{"compound": "LaScPtPdZn4", "space_group": "Amm2", "method": "PBEsol", "V/N [Å^3/atom]": 17.8}
{"compound": "ordered In0.5Ga0.5Al2Bi2P", "space_group": "Cm", "method": "LDA", "V/N [Å^3/atom]": 27.6}
{"compound": "CrWB8", "space_group": "Pmn21", "system": "at a pressure of 8 GPa", "method": "r2SCAN", "V/N [Å^3/atom]": 7.8}
{"compound": "ordered NaTaSe1.5S0.5", "space_group": "P3m1", "system": "(0001) plane strained biaxially by +1%", "method": "PBEsol", "V/N [Å^3/atom]": 19.5}
{"compound": "GaAl6NSb6", "space_group": "Cm", "method": "MACE-MPA-0 (machine-learned potential)", "V/N [Å^3/atom]": 26.4}
{"compound": "Ba2YAgO4", "space_group": "P4/mmm", "system": "at a pressure of 20 GPa", "method": "PBEsol", "V/N [Å^3/atom]": 16.7}
{"compound": "CaPb2", "space_group": "R-3m", "method": "WC", "V/N [Å^3/atom]": 33.3}
{"compound": "Co3Au7", "space_group": "C2/m", "method": "EAM (force field)", "V/N [Å^3/atom]": 15.2}
{"compound": "TiTa2Mo4", "space_group": "C2/m", "method": "PET-OMAD-S (machine-learned potential)", "V/N [Å^3/atom]": 16.0}
{"compound": "BN", "space_group": "F-43m", "system": "+2% biaxial strain in the (111) plane", "experimental value": "unstrained BN (F-43m): volume = 5.91 Å³/atom (diffraction)", "method": "PET-OMat-S (machine-learned potential)", "V/N [Å^3/atom]": 6.2}
{"compound": "BaFeSbO6", "space_group": "P312", "system": "spins alternating (10-10) planes", "method": "PBEsol", "V/N [Å^3/atom]": 14.5}
{"compound": "V2Co4PtGeSi4", "space_group": "I4mm", "system": "at 7.5 GPa", "method": "r2SCAN", "V/N [Å^3/atom]": 11.4}